r2SCAN gives the indium scandium aluminum antimonide InScAl2Sb4 in I-4 (lattice parameters set to InGaAl2Sb4 values) (remark: without LO-TO splitting) a highest optical phonon frequency at Γ of 327 1/cm.
HSE06 predicts that HfZrCSb in P63mc has a minimum optical phonon frequency ω_min at the Γ point (imaginary modes negative) of 66.40 1/cm.
PBEsol gives InAl2P2Bi in I-4m2 a CBM effective mass of 0.06 m_0.
LDA gives Ti3Mo intermetallic in Immm a N(E) within ~0.2 eV of E_F of 1.351 states/eV per atom and a mean Fermi velocity ⟨v_F⟩ of 2.842 10⁵ m/s.
LDA predicts that the rubidium magnesium copper selenide RbMgCuSe2 in P2/c (lattice parameters set to KMgCuSe2 values) has a calculated lowest direct bandgap of 2.158 eV.
PET-OMat-S (machine-learned potential) predicts that Mg2Zn3SSe4 in R3m (ε_biax = +1.6% in the (10-10) plane) has a volume of 24.6 Å³ per atom.
LDA predicts that BaIn2 in Fd-3m has a N(E) within ~0.2 eV of E_F of 0.644 states/eV per atom.
r2SCAN gives the potassium tin hafnium selenide K2SnHfSe4 in P2/m (+3.38% [100]/[010] shear strain) a minimum optical phonon frequency ω_min at the Γ point (imaginary modes negative) of 50.99 1/cm.
PET-OMat-S+D3(BJ) (machine-learned potential) gives Li2TeI6 in R-3 an elastic stiffness constant C44 of 9.46 GPa and a polycrystalline Poisson's ratio ν (Hill average) of 0.184.
HSE06 gives LiLuC2O6 in R-3 (ε_[0001] = +2.4%, uniaxial) a calculated lowest direct bandgap of 7.087 eV.
r2SCAN predicts that Cs2HgClBr3 in Immm (ε_biax = +0.5% in the (100) plane) has a static dielectric constant κ of 10.2.
EV93 predicts that Mg4ZnSe5 in I4/m has a ⟨ε_∞⟩ of 7.036 and a static refractive index n(0) averaged over directions of 2.653.
Experiment gives TiCu (P4/nmm) a volume of 14.22 Å³/atom (diffraction). optB88-vdW predicts that B11 TiCu has a volume of 14.3 Å³ per atom.
HSEsol+SOC gives MgPtCu4 intermetallic in F-43m a N(E) within ~0.2 eV of E_F of 0.264 states/eV per atom.
PBEsol gives the magnesium aluminum indium sulfide MgAlInS4 in P222 a B_0 of 42 GPa.
LAK predicts that HfGeSi2O8 in Immm has a volume of 9.5 Å³ per atom.